formula, space group, system, experimental value, method, remark, result
WIrO4, Cmmm, -, -, PET-OMAD-S (machine-learned potential), -, volume 11.0 Å³/atom
C18H18Br2N2O2, P-1, at 2 gigapascals, "C18H18Br2N2O2 (P-1) at ambient pressure: volume = 10.70 Å³/atom (296 K, diffraction)", HSE06+D3(BJ), -, volume 9.0 Å³/atom
rock-salt BeO, -, -, BeO (P63mc): volume = 6.90 Å³/atom (diffraction), optPBE-vdW, -, volume 6.1 Å³/atom
Rh2Ni, P-3m1, -, -, LDA, -, density of states within about 0.2 eV of the Fermi level 1.657 states/eV per atom; mean Fermi velocity 3.377 10⁵ m/s; spin polarisation near the Fermi level -12.75 %; largest spin moment on one atom 0.376 μB
PbZrS3, Pm-3m, -, -, MACE-MPA-0 (machine-learned potential), -, formation energy -0.88 eV/atom
TaCr2Co5, Cmmm, -, -, WC, -, density of states within about 0.2 eV of the Fermi level 1.164 states/eV per atom
MnTe2, Cmce, under biaxial strain of +1.6% in the (001) plane, -, HSE, -, computed band gap 0.00 eV
NbTe2, P63/mmc, under biaxial strain of -1% in the (0001) plane, -, vdW-DF3-opt2, -, density of states within about 0.4 eV of the Fermi level 0.670 states/eV per atom
PbCd2Se3, P21/m, -, -, HSE, -, computed band gap 0.89 eV
Mg2SiGeO6, C2/m, -, -, HSE, -, computed smallest direct gap 5.736 eV
Ru4PtNi, Cm, "Cm ordering, 38% unlike pairs", -, r²SCAN, -, density of states within about 0.4 eV of the Fermi level 1.151 states/eV per atom; energy relative to the Amm2 order 10.38 meV/atom
PbHg4Te5, I-4m2, -, -, r²SCAN, -, formation energy -0.19 eV/atom
Li2InScSSe3, P1, -, -, r²SCAN, -, formation energy -1.38 eV/atom
GeCSn6, Cmm2, -, -, HSE, -, computed band gap 0.00 eV
TlBr2I, P63/mmc, -, -, HSE, -, computed band gap 2.81 eV
Zr2W2N3, C2/m, -1.6% uniaxial strain parallel to [100], -, BLYP, -, density of states within about 0.2 eV of the Fermi level 0.263 states/eV per atom
InAl5SbAs5, P3m1, -, -, HSE, -, computed smallest direct gap 1.345 eV; median energy of the optical transitions 5.025 eV
Ni7Cu2, C2/m, -, -, EAM (force field), without LO-TO splitting, highest zone-center phonon frequency 287 cm-1
HfTi7O16, P1, -2% uniaxial strain parallel to [001], -, r²SCAN, -, "hole mass (harmonic mean over directions) 1.633 m_e; energy relative to the unstrained cell 2.491 meV/atom; uniaxial stress, positive in tension -3.376 GPa"
tetragonal CaTiO3, I4/mcm, +0.75% uniaxial strain parallel to [110], -, MACE-MPA-0 (machine-learned potential), -, "energy relative to the unstrained cell 0.503 meV/atom; uniaxial stress, positive in tension 1.856 GPa"
MnSnNi6, P4/mmm, -, -, GGA-PBEsol, -, reflectance at 589 nm 66.42 %; refractive index at 589 nm 2.733; extinction coefficient at 589 nm 4.315; refractive index at 193 nm 1.366; extinction coefficient at 193 nm 2.006
Zr3Mn2Pd, P4/mmm, -, -, GGA-PBEsol, -, volume 16.3 Å³/atom
NiAs-type IrSn, -, -, -, LDA (VWN), -, density of states within about 0.2 eV of the Fermi level 0.400 states/eV per atom; mean Fermi velocity 7.608 10⁵ m/s
CsTaF3, P63/mmc, -, -, r²SCAN, -, formation energy -2.34 eV/atom